{"formula": "AlB2-type MnB2", "sg": "P6/mmm, #191", "expt.": "volume = 7.93 Å³/atom (diffraction)", "xc": "r²SCAN", "atomic volume [Å³/atom]": 7.9}
{"formula": "Tl2Sc4N3", "sg": "P-3m1, #164", "xc": "r²SCAN", "atomic volume [Å³/atom]": 15.5}
{"formula": "LiV7O16", "sg": "Pm, #6", "xc": "r2SCAN+U", "atomic volume [Å³/atom]": 11.4}
{"formula": "Al16Hf7PO39N", "sg": "P1, #1", "xc": "r2SCAN0", "atomic volume [Å³/atom]": 10.8}
{"formula": "Ru4Cu", "sg": "P-3m1", "xc": "r²SCAN", "atomic volume [Å³/atom]": 13.2}
{"formula": "La5O6", "sg": "C2/m, #12", "xc": "r²SCAN", "atomic volume [Å³/atom]": 18.3}
{"formula": "V5MoNi2", "sg": "P-4m2", "xc": "r²SCAN", "atomic volume [Å³/atom]": 12.8}
{"formula": "Mg8TiHg7", "sg": "P4/mmm", "xc": "r²SCAN", "atomic volume [Å³/atom]": 20.2}
{"formula": "CsRb3MgF6", "sg": "R-3c, #167", "xc": "r²SCAN", "atomic volume [Å³/atom]": 19.8}
{"formula": "KC6", "sg": "P63/mmc, #194", "xc": "r²SCAN", "atomic volume [Å³/atom]": 12.1}
{"formula": "CrMoN2", "sg": "P63/mmc, #194", "xc": "r²SCAN", "atomic volume [Å³/atom]": 9.6}
{"formula": "SrLaWReN6", "sg": "R3, #146", "xc": "r²SCAN", "atomic volume [Å³/atom]": 13.0}